Computed values

At the r²SCAN+rVV10 level, EuAg12Cd11Ga12Te36 (space group Cm) shows a cell volume per atom of 32.0 Å3/atom.

According to r²SCAN, ZnSn3O7 (space group P-1) has a cell volume per atom of 11.8 Å3/atom.

At the r²SCAN+rVV10 level, the (41-50) surface of Lu3Pd4 (space group R-3) shows a surface energy γ of 1.65 J/m^2.

At the r²SCAN level, YSiTe3 (space group R-3) (element: Te) shows a surface tellurium vacancy formation energy of 2.56 eV.

At the r²SCAN level, a ZnCo2F6(110) slab (space group P42/mnm) shows an ionization potential (IP) of 6.08 eV.

According to r²SCAN, CaZnAsF (space group P4/nmm) has a cell volume per atom of 17.3 Å3/atom.

At the PBEsol level, Ca4IrIn (space group F-43m) shows a calculated density of 4.59 g/cm³, an energy relative to competing phases of 40 meV per atom and a DOS at E_F of 0.62 per eV per atom.

At the PET-MAD level, a La4PdO7(100) slab (space group C2/m) shows a ΔE_ads of undissociated H2 (relaxed and computed with an ML potential) of -0.15 eV.

According to HSE06, La2MgO2 (space group I4/mmm) has a calculated energy gap of 0.00 eV.

At the r²SCAN level, Nb3S5 (space group P42/n) shows a cell volume per atom of 18.9 Å3/atom.

According to r²SCAN, WP12O24 (space group C2/m) has a formation energy from the elements of -1.89 eV/atom.

When Gd2Mo3O12 (Pba2) is measured, the volume is 17.03 Å³/atom (diffraction). According to r²SCAN, Gd2Mo3O12 (space group Pba2) has a cell volume per atom of 17.1 Å3/atom.